1. tetragonal HfNi2Si2 in I4/mmm, tetragonal, under uniaxial strain of -1.5% in the [100] direction: vdW-DF2 mean atomic volume 14.3 A^3/atom
2. rhombohedral magnesium germanium nitride in R-3m, rhombohedral: PET-OMat-S+D3(BJ) (machine-learned potential) mean atomic volume 9.4 A^3/atom
3. Lu4PdPtAl2 in Pmm2: r2SCAN mean atomic volume 21.9 A^3/atom
4. rutile tantalum dioxide in P4_2/mnm, tetragonal, (110) plane strained biaxially by -2.4%: PET-MAD-S 1.6 (machine-learned potential) mean atomic volume 11.2 A^3/atom [observed: unstrained TaO2 (I41/a): volume = 11.31 Å³/atom (diffraction)]
5. hexagonal GaB2As3 in P6_3mc, hexagonal, (0001) plane strained biaxially by +1%: PET-OMat-S (machine-learned potential) mean atomic volume 17.1 A^3/atom
6. trigonal BaSrCo4O8 in P-3, trigonal, under uniaxial strain of +3% in the [0001] direction: MACE-MPA-0 (machine-learned potential) mean atomic volume 15.1 A^3/atom
7. Cl in Pbca, at 2 GPa: r2SCAN+rVV10 mean atomic volume 23.3 A^3/atom [observed: Cl (Cmce) at ambient pressure: volume = 27.89 Å³/atom (55 K, diffraction)]
8. rhombohedral Lu2SiSe in R-3m, rhombohedral: r2SCAN mean atomic volume 23.0 A^3/atom